HSE06 hybrid DFT run on SnKH [Ama2, No. 40], (001)-plane biaxial strain: -2% finished: volume per atom = 27.6 Å^3/atom
PET-OMat-S (machine-learned potential) run on TaAlCo4 [F-43m] finished: volume per atom = 12.2 Å^3/atom
r2SCAN-L run on InHCl [I4/mmm] finished: volume per atom = 25.4 Å^3/atom
DFT-LDA run on Cu3Sr2O5 [Cmmm, No. 65] finished: volume per atom = 12.6 Å^3/atom
DFT (PBEsol) run on AlGaN2 [P4/nmm, No. 129], P = 4 GPa finished: volume per atom = 8.7 Å^3/atom
BEEF-vdW run on Cu2SrO3 [Pmmn, No. 59], -1% uniaxial strain parallel to [001] finished: volume per atom = 13.9 Å^3/atom
HSE06 hybrid DFT run on Pt5GaP [P4/mmm], -3% uniaxial strain along [110] finished: volume per atom = 14.7 Å^3/atom
PET-OMat-S (machine-learned potential) run on AlZn3 [P-1, No. 2] finished: volume per atom = 15.7 Å^3/atom
PET-MAD-S 1.6 (machine-learned potential) run on PbSi3 [P-6m2, No. 187] finished: volume per atom = 24.8 Å^3/atom
r2SCAN+rVV10 run on NbCrC2 [Pmm2, No. 25] finished: volume per atom = 9.9 Å^3/atom
DFT (PBEsol) run on Ta4GeSn3 [P-43m, No. 215] finished: volume per atom = 28.6 Å^3/atom
r2SCAN meta-GGA run on ScBaSiF [P4/nmm, No. 129] finished: volume per atom = 25.2 Å^3/atom
rVV10 run on HfZrTiS6 [Cm], -1.2% uniaxial strain along [010] finished: volume per atom = 21.7 Å^3/atom
HSE06 hybrid DFT run on NbAu3Se3Te [R3m, No. 160] finished: volume per atom = 29.0 Å^3/atom
r2SCAN+rVV10 run on Cu2Ni3La [P6/mmm, No. 191] finished: volume per atom = 14.3 Å^3/atom
r2SCAN+rVV10 run on MoVSSe3 [P3m1, No. 156] finished: volume per atom = 19.9 Å^3/atom
r2SCAN meta-GGA run on ZnCa2O2I2 [C2/m, No. 12] finished: volume per atom = 23.3 Å^3/atom
r2SCAN+SOC run on strontium hexafluoroplumbate (SrPbF6) [Fm-3m, No. 225] finished: volume per atom = 22.4 Å^3/atom; vs measured: SrPbF6 (P42/mmc): volume 15.20 Å³/atom (diffraction)
r2SCAN meta-GGA run on Al4PAs3 [R3m, No. 160], P = 2 GPa finished: volume per atom = 21.7 Å^3/atom
DFT (PBEsol) run on NiLa2O2 [I4/mmm, No. 139] (remark: doubtful: the cell's symmetry or starting geometry may have kept it from a lower structure) finished: volume per atom = 16.5 Å^3/atom
HSE06 hybrid DFT run on ReRh2 [Immm] finished: volume per atom = 13.7 Å^3/atom
PET-OMat-S (machine-learned potential) run on Au4PtBa [Cmmm, No. 65] finished: volume per atom = 22.1 Å^3/atom
r2SCAN+SOC run on Ta2TiC2 [Immm, No. 71] finished: volume per atom = 12.7 Å^3/atom
AM05 run on CdZnFe2Ti8 [I4/mmm, No. 139] finished: volume per atom = 15.2 Å^3/atom
HSE06 hybrid DFT run on Sc3AlN4 [Pm-3m], -2.25% uniaxial strain along [001] finished: volume per atom = 10.6 Å^3/atom
SOGGA11 run on In3Ga2N4As [R3m] finished: volume per atom = 16.1 Å^3/atom
PET-OMat-S (machine-learned potential) run on IrMoZrTi [F-43m, No. 216] finished: volume per atom = 16.7 Å^3/atom
r2SCAN meta-GGA run on Al2GaInB2Sb6 [Cm, No. 8] finished: volume per atom = 26.5 Å^3/atom
DFT (PBEsol) run on RhPdCuAl [F-43m], at 12 GPa finished: volume per atom = 12.4 Å^3/atom
MACE-MPA-0 (machine-learned potential) run on Au2Ni4MnMgN2 [I4/mmm, No. 139], (100)-plane biaxial strain: -3% (remark: not the ground state) finished: volume per atom = 11.6 Å^3/atom
r2SCAN+D3(BJ) run on In3NaP2Se2 [P-4m2, No. 115] finished: volume per atom = 27.6 Å^3/atom
r2SCAN meta-GGA run on PoAlGaTe4 [I-4, No. 82] finished: volume per atom = 33.8 Å^3/atom